First-principles data

| crystal | space group | case | functional | calculated smallest direct gap [eV] | observed |
|---|---|---|---|---|---|
| AlN4Sc2Y | P4/mmm | - | r2SCAN0 | 2.268 | - |
| BGa4N6Sc | P3m1 | - | LDA | 2.276 | - |
| YTaO4 | I-4m2 | - | PBE | 3.106 | YTaO4 (C2/c): band gap 5.0 eV (transmittance) |
| NaScF4 | R-3m | - | LDA (VWN) | 6.154 | - |
| SSeSn | P63mc | +0.8% (0001) biaxial strain | r2SCAN+D3(BJ) | 1.202 | - |
| BaHgO2 | R-3m | - | WC | 2.686 | - |
| GeO2Sn | P21/m | same cell size and shape as CdSnO2 | LDA | 1.077 | - |
| Cl4MgZn | Cmmm | - | TPSS | 3.649 | - |
| MgZn5O6 | Cm | - | WC | 0.962 | - |
| BiSbTe3 | R3m | -0.75% (0001) biaxial strain | HSE06 | 0.360 | - |
| orthorhombic tridymite (silicon(IV) oxide) | C2221 | - | HSE06@PBE | 7.354 | SiO2 (P42/mnm): optical gap 8.75 eV (single crystal, 290 K, optical absorption threshold) |
| CaH2O2 | - | nanosheet, isotropic in-plane strain of +1.5% | HSE06@PBE | 5.354 | - |